Computed values

trigonal Ge5S3Se6Te in P3m1, #156 was studied in rev-vdW-DF2, where its calculated band gap equals 0.00 eV.
monoclinic Al3Ga3N7Sc in Cm, #8 (-4.5% axial strain in the [010] direction) was studied in DFT (r2SCAN), where its calculated band gap equals 3.02 eV.
hexagonal Al2CCr4Si in P-6m2, #187 (under 6 GPa) was studied in DFT (PBEsol), where its calculated band gap equals 0.00 eV.
Within AK13, BaMg2Si2O7 in C2/c is found to have a calculated band gap of 7.42 eV.
VCo4Ga3 in Cmcm (at 2.5 GPa) was studied in optPBE-vdW, where its calculated band gap equals 0.00 eV.
tetragonal Au3BaMg2 in P4/mmm, #123 was studied in r²SCAN+rVV10, where its calculated band gap equals 0.00 eV.
HfZr2Pt4Ge4 in Immm was studied in MVS, where its calculated band gap equals 0.00 eV.
Within M06, triclinic C8H20Cu2I2N4S4 in P-1, #2 (under 2 GPa) is found to have a calculated band gap of 3.99 eV.
Within B1WC, monoclinic AgAlMgSe3 in Cc, #9 is found to have a calculated band gap of 2.29 eV.
nitronium nitrate (N2O5) in P63/mmc (at 2 GPa) was studied in HSE06+D3, where its calculated band gap equals 3.13 eV.
Within MS-B86bl, tetragonal O5Ti4 in I4/m, #87 (-2% isotropic strain within the (100) plane) is found to have a calculated band gap of 0.00 eV.
tetragonal FMgPSr in P4/nmm, #129 was studied in rev-vdW-DF2, where its calculated band gap equals 1.77 eV.
monoclinic GeSSeSn in P21/m, #11 (+2% biaxial strain in (001), no Poisson relaxation) was studied in B3LYP, where its calculated band gap equals 2.20 eV.
TiIrCuIn in F-43m (on the lattice of ZrIrCuIn) was studied in WC, where its calculated band gap equals 0.00 eV.
HfCr2TiN2 in Pm was studied in WC, where its calculated band gap equals 0.00 eV.
Within DFT (r2SCAN), FeBr3 in R-3 (remark: not the ground state) is found to have a calculated band gap of 0.85 eV.
Mg2CoSn in P63/mmc (-0.5% biaxial strain in the (0001) plane) was studied in DFT (r2SCAN), where its calculated band gap equals 0.00 eV.
monoclinic C5H5BrIN in P21/m, #11 was studied in r²SCAN+D3(BJ), where its calculated band gap equals 2.41 eV.
Within DFT (r2SCAN), tetragonal O6VW2 in P42/mnm, #136 is found to have a calculated band gap of 0.00 eV.
B20 NiSi (strained +4.5% in shear between [001] and [110]) was studied in rSCAN, where its calculated band gap equals 0.00 eV. As measured, unstrained NiSi (Pnma) has a band gap of 0 eV (a metal, no gap).
Within rMS-RPBEl, tetragonal HfHgZr4 in P4/mmm, #123 is found to have a calculated band gap of 0.00 eV.
Within hybrid DFT (HSE06), orthorhombic AlBN2 in Pmm2, #25 (under 4 GPa) is found to have a calculated band gap of 3.91 eV.
monoclinic NiTeTl in C2/m, #12 (at the lattice parameters of NiTlSe) was studied in DFT (r2SCAN), where its calculated band gap equals 0.00 eV.
tetragonal In3Pd12Sn in P4/mmm, #123 (at the lattice parameters of Ag12In3Sn) was studied in HSEsol, where its calculated band gap equals 0.00 eV.